MnFeCu3Ni3 (space group P-4m2)
functional: PET-OMat-S (machine-learned potential)
volume: 11.6 Å³/atom

Zr2NbCN2 (space group Imm2)
functional: GGA-PBEsol
volume: 11.6 Å³/atom

AlP (space group R-3m)
functional: GFN1-xTB (tight binding)
volume: 22.8 Å³/atom

YScAl2N4 (space group Pmm2)
functional: PET-MAD-S 1.6+D3(BJ) (machine-learned potential)
volume: 10.6 Å³/atom

W2S3Se (space group Pmm2)
functional: PBE+D3(BJ)
volume: 18.0 Å³/atom

Zr3GeSi2N8 (space group Pm)
functional: GGA-PBEsol
volume: 13.6 Å³/atom

TaSi2C3 (space group Imm2)
functional: SevenNet-l3i5 (machine-learned potential)
volume: 11.6 Å³/atom

YNbO4 (space group P21/c)
functional: MACE-MPA-0 (machine-learned potential)
volume: 13.6 Å³/atom
experimental value: YNbO4 (C2/c): volume = 12.36 Å³/atom (diffraction)